Ca3CuAg (space group Pmc21), (021) surface by r2SCAN+rVV10 -> E_surf 0.77 J m-2
Pd2PtP (space group Pnma) by r2SCAN -> crystal density 12.28 g/cc, decomposition energy (negative if stable) 27 meV atom⁻¹, cohesive energy E_c 4.76 eV per atom, N(E_F) 0.37 per eV per atom
GdAg₃Br₆ (101̄) surface (space group C2, #5) by the study of adsorption in HSE06 (starting from r2SCAN+rVV10's structures) -> HSE06 adsorption energy of CO -0.318 eV
KCuZnTe2 (space group I-4m2), (103) surface by r2SCAN -> E_surf 0.20 J m-2
DyPaO₄ (101) surface (space group P4/mmm, #123) by r2SCAN -> E_surf 0.97 J m-2
Fe₂Co₁₃ (space group P1̄, #2) by r2SCAN -> bulk modulus K 206 GPa
cubic zinc(II) selenide by HSE06 -> theoretical band-gap energy 2.47 eV [lab value: band gap = 2.7 eV (zincblende, 298 K)]
BaMg₆Ga₂ (space group P4/mmm, #123) by r2SCAN -> bulk modulus K 39 GPa
SrHf₃N₄ (space group R3̄m, #166) by r2SCAN -> bulk modulus K 214 GPa
Ca₄ZnO₅ (space group I4, #79) by an estimate of Ce³⁺'s light (PBEsol ΔSCF and a learned potential's force constants, scaled to measurement) -> estimated Ce³⁺ 5d→4f emission energy 2.25 eV
ordered BeSnAs₁.₅P₀.₅ (space group C2, #5), W atom occupying a Sn lattice site by the study of a defect in HSE06 (with r2SCAN's lattice and size correction) -> HSE06 defect acceptor level above the VBM 1.13 eV, distance of the deepest charge transition level from the closer band edge, calculated with HSE06 0.25 eV
PbDy₄Te₃ (201) surface (space group Cmmm, #65) by r2SCAN (remark: on (201), next to Dy) -> DFT-r2SCAN energy of side-by-side NH₃ dissociation products -0.53 eV
Mg₃Hf₅C (space group P6₃/mcm, #193), NM calculation by r2SCAN -> formation energy 0.01 eV per atom
Sr₆HfO₈ (space group Fm3̄m, #225) by HSE06 -> magnetization M 0.00 μB/atom
Ag₂HgGeTe₂Se₂ (space group C2, #5) by r2SCAN -> electronic dielectric permittivity ε_el (r2SCAN meta-GGA) 12.63
Au₃Al(NO₂)₄(NO₃)₁₆ (010) surface (space group P1̄, #2) by r2SCAN+rVV10 -> E_surf 0.25 J m-2